DFT results

formula & space group & system & method & remark & result & experiment \\
\hline
zinc-blende CdS & F$\bar{4}$3m & +1.5% isotropic strain within the (111) plane & PBEsol0 & - & calculated minimum direct band gap 2.565 eV & unstrained CdS (F-43m): band gap 2.5 eV \\
CoNi$_{3}$SiGe$_{3}$ & Pm & shear strain of +2.25% between the [100] and [010] directions & MACE-MPA-0 (machine-learned potential) & - & elastic strain energy 2.203 meV/atom; shear stress 2.384 GPa & - \\
NaCl-type SnTe & - & lattice parameters set to BiTe values & LDA & doubtful: the gap is so narrow that the bands may be crossed or inverted & calculated minimum direct band gap 0.035 eV & unstrained SnTe (rock salt, Fm-3m): band gap 0.18 eV \\
CrTi3MoN5 & I4mm & - & PET-OMat-S (machine-learned potential) & not the ground state & wavenumber of the lowest-lying optical phonon at the Brillouin zone centre (negative if imaginary) 68.35 cm⁻¹ & - \\
PbSi$_{7}$C$_{8}$ & R3m & - & PBEsol & - & volume 11 A^3/atom & - \\
Sr$_{2}$RuNbO$_{6}$ & P4/mmm & - & r2SCAN & - & D$_{calc}$ 6.064 g/cc; average distance from each atom to its closest neighbor 2.124 angstrom; cell length a 4.006 angstrom; c-axis length 7.937 angstrom; mean distance between the ruthenium site and the 6 closest atoms 2.010 angstrom & - \\
BiRuO3 & P4mm & - & rev-vdW-DF2 & - & D$_{calc}$ 9.261 g/cc; average distance from each atom to its closest neighbor 2.073 angstrom; cell length a 4.067 angstrom; c-axis length 3.881 angstrom; mean distance between the ruthenium site and the 5 closest atoms 2.010 angstrom & - \\
Zn5S3Se2 & Imm2 & - & PBE & - & N(E) within ~0.2 eV of E$_{F}$ 0.108 states/eV per atom & - \\
CuNi7C2 & P4/mmm & - & AM05 & doubtful: it includes the strain energy of another functional's geometry & formation energy from the elements 0.3 eV atom⁻¹ & - \\
HfGe5N8 & I-4 & - & LAK & - & m$_{h}$* (harmonic average over directions) 1.205 m₀ & - \\
Pb2GeGa5 & P3m1 & - & PBEsol & - & volume 25 A^3/atom & - \\
Ti$_{3}$GeO$_{4}$ & Imm2 & - & PBEsol & - & volume 11 A^3/atom & - \\
TmEuAu$_{8}$B$_{2}$ & P6/mmm & - & PBE+U & - & volume 19 A^3/atom & - \\
W$_{3}$MoS$_{3}$Se$_{5}$ & P3m1 & -1.2% isotropic strain within the (0001) plane & PBE+D3(BJ) & - & electron effective mass m* 0.57 m₀ & - \\
NiPd & P4mm & - & SCAN & doubtful: it includes the strain energy of another functional's geometry & E$_{rel}$ (reference: P4/mmm ordering, 22% unlike pairs) -21.32 meV/atom & - \\
InGaS$_{2}$ & P6$_{3}$mc & - & PET-OMat-S+D3(BJ) (machine-learned potential) & - & wavenumber of the lowest-lying optical phonon at the Brillouin zone centre (negative if imaginary) 22.07 cm⁻¹ & - \\